Computed values

With DFT (PBEsol), we obtain for AlAsO4 (space group P3121) (+1.5% biaxial strain in the (0001) plane) a me* of 0.51 m_0. Calculations on α-Ga4GeO8 (space group C2/m) with DFT (PBE) yield a me* of 0.25 m_0. Calculations on SiGe5N8 (space group Pm) ((001) in-plane biaxial strain of -1.5%) with r2SCAN meta-GGA yield a me* of 0.30 m_0. Calculations on HfZrS4 (space group P2/m) ((100) biaxial strain, ε∥ = +2%, ε⊥ = 0) with DFT (PBEsol) (remark: doubtful) yield a me* of 0.63 m_0. Calculations on AlSb (space group F-43m) (-0.5% uniaxial strain parallel to [111]) with r2SCAN meta-GGA (remark: doubtful: the k-points may have missed a band edge, or a crossing of bands) yield a me* of 0.34 m_0. In experiments on unstrained AlSb (F-43m), the electron mass is 0.3 m_e (mean value). With GLLB-SC, we obtain for Ge3SiO8 (space group C2) ((001) biaxial strain, ε∥ = +2%, ε⊥ = 0) a me* of 0.58 m_0. With DFT (PBE), we obtain for InGaO3 (space group Cm) (-3% biaxial strain in the (100) plane) a me* of 0.17 m_0. With PBE+D3, we obtain for In2Ga3AlN6 (space group P3m1) ((11-20) in-plane biaxial strain of +1.6%) a me* of 0.09 m_0. Calculations on NaAgGa2S4 (space group C2/m) (at p = 1 GPa) with DFT (PBE) yield a me* of 0.16 m_0. Calculations on PtP2SnSe6 (space group C2) (-1% uniaxial strain parallel to [001]) with rev-vdW-DF2 yield a me* of 0.54 m_0. Calculations on CsNbO3 (space group P4mm) with DFT (PBE) (remark: doubtful) yield a me* of 0.50 m_0. Calculations on In3GaSe4 (space group P3m1) with r2SCAN+D4 yield a me* of 0.11 m_0. Calculations on wurtzite SiC with WC yield a me* of 0.35 m_0. Experimentally, SiC (α, wurtzite, P63mc) has an electron mass of 0.6 m_e. Calculations on hexagonal diamond (C) (at p = 4 GPa) with rSCAN yield a me* of 0.37 m_0. In the lab, C (diamond, Fd-3m) at ambient pressure shows an electron mass of 0.386 m_e (single crystal, conductivity, time-resolved cyclotron resonance). With DFT (PBEsol), we obtain for InGaZnO4 (space group R3m) (+1.5% uniaxial strain parallel to [0001]) a me* of 0.18 m_0. Experimentally, unstrained InGaZnO4 (R-3m) has an electron mass of 0.2 m_e (Seebeck coefficient against carrier density). Calculations on defect chalcopyrite HgGa2S4 (space group I-4) (+2% uniaxial strain parallel to [001]) with DFT (PBE) yield a me* of 0.19 m_0. Calculations on Ga3AlAs3Sb (space group Pm) with mBJ yield a me* of 0.09 m_0. With PW91, we obtain for K2Sn2AsSb (space group P3m1) (remark: doubtful: the gap is so narrow that the bands may be inverted) a me* of 0.60 m_0. With r2SCAN meta-GGA, we obtain for alpha-NaAlO2 (+1% uniaxial strain parallel to [1-100]) a me* of 0.41 m_0. Calculations on InAl4Sb5 (space group R3m) with r2SCAN meta-GGA (remark: doubtful: two programs disagree under PBEsol) yield a me* of 0.18 m_0. With GLLB-SC, we obtain for Si5Ge3 (space group P-43m) ((111) in-plane biaxial strain of -1.2%) a me* of 0.32 m_0. With DFT (PBE), we obtain for Pb6CdSe7 (space group R-3m) (remark: doubtful) a me* of 0.12 m_0. Calculations on Cd2ZnSe3 (space group I-4m2) with DFT (PBE) yield a me* of 0.06 m_0. With DFT (PBE), we obtain for Li8Te3O (space group Pm-3m) a me* of 0.39 m_0.